{"formula": "C1 Si3", "sg": "P3m1", "case": "neutral C self-interstitial (C_i), 36-atom cell", "xc": "GFN1-xTB (tight binding)", "DOS near EF (about ±0.4 eV) [states/eV per atom]": 0.141}
{"formula": "Sr2NI", "sg": "R-3m", "case": "(11-20) surface, 4.0 Å film", "xc": "CHGNet 0.3.0 (machine-learned potential)", "surface energy per unit area [J/m²]": 0.24}
{"formula": "Al5 Ga1 S3 Se9 Tl6", "sg": "P31m", "xc": "PBE+D3(BJ)", "harmonic average of the effective mass of holes over crystal directions [m_0]": 0.606, "ΔE_mix vs. P3m1 Tl2Ga2SSe3 and P3m1 Tl2Al2SSe3 [meV/atom]": -2.895}
{"formula": "S-phase MgCuAl2 (001) surface", "case": "14.1 Å film", "xc": "PET-MAD-S 1.6 (machine-learned potential)", "surface energy per unit area [J/m²]": 1.55}
{"formula": "KBBF (KBe2BO3F2)", "sg": "R32", "case": "Si substituting for B, 1 in 4", "xc": "HSE06@PBE", "theoretical widest band gap in the vicinity of the Fermi level [eV]": 3.053, "theoretical ε(lowest unoccupied) − ε(highest occupied) [eV]": 3.016, "net spin magnetisation per cell [μB]": 1, "largest single-site spin moment (m_max) [μB]": 0.265, "expt.": "undoped KBe2BO3F2 (R32): optical gap = 8.43 eV (UV absorption edge)"}
{"formula": "Cl2 I2 Tl2 Zn1", "sg": "P21", "xc": "PW91", "remark": "doubtful: it includes the strain energy of another functional's geometry", "ΔE_mix vs. P21 Tl2ZnI4 and P21 Tl2ZnCl4 [meV/atom]": 5.172}
{"formula": "tetragonal WO3 (100) surface", "sg": "P4/ncc", "case": "13.2 Å film", "xc": "PET-OMat-S (machine-learned potential)", "surface energy per unit area [J/m²]": 0.94}
{"formula": "Pd1 Pt1 Si2 (100) surface", "sg": "Pmn21", "case": "5.3 Å film", "xc": "DFT-PBE", "surface energy per unit area [J/m²]": 1.34}
{"formula": "ordered LiI0.5Cl0.5", "sg": "P4/mmm", "xc": "DFT-PBE", "average high-frequency dielectric constant": 3.493, "orientationally averaged refractive index in the long-wavelength limit": 1.869, "Δn (ne − no)": -0.040}
{"formula": "Co1 Fe1 Mn1 Ni1 (110) surface", "sg": "P4mm", "case": "8.2 Å film", "xc": "DFT-PBEsol", "DOS near EF (about ±0.2 eV) [states/eV per atom]": 0.704, "spin polarization near the Fermi level [%]": -38.87, "largest single-site spin moment (m_max) [μB]": 3.804}
{"formula": "ordered Cd0.5Hg0.5S", "sg": "R3m", "case": "Ga atom occupying a Cd lattice site (Ga_Cd), 1 in 7", "xc": "DFT-PBEsol", "substitution energy [eV]": 0.22}
{"formula": "NiAs-type AuSn", "xc": "DFT (LDA)", "unit cell dimension a [Å]": 4.282, "lattice constant c [Å]": 5.534, "mass per unit volume [g/cm3]": 11.93, "average nearest-neighbour interatomic distance [Å]": 2.800, "separation of the closest pair of atoms [Å]": 2.767, "expt.": "a = 4.323, c = 5.523 Å (NiAs (B8) type, powder, X-ray diffraction), density = 11.74 g/cm³ (δ, NiAs type)"}
{"formula": "W3GeSi5", "sg": "Fmm2", "case": "(010) surface, 6.9 Å film", "xc": "SevenNet-l3i5 (machine-learned potential)", "surface energy per unit area [J/m²]": 1.73}
{"formula": "Ba2 C1 Li2 S1 (11-20) surface", "sg": "P-6m2", "case": "8.3 Å film", "xc": "MS2", "IP [eV]": 2.29}
{"formula": "Ca1 Si1 Sr1", "sg": "Pnma", "case": "neutral Ca on the Sr site (Ca_Sr), 24-atom cell", "xc": "DFT (r2SCAN)", "theoretical widest band gap in the vicinity of the Fermi level [eV]": 0.713, "theoretical ε(lowest unoccupied) − ε(highest occupied) [eV]": 0.713}
{"formula": "Al2 Ga1 Sb3 (010) surface", "sg": "Cm", "case": "6.5 Å film", "xc": "DFT-PBEsol", "electron work function [eV]": 4.84}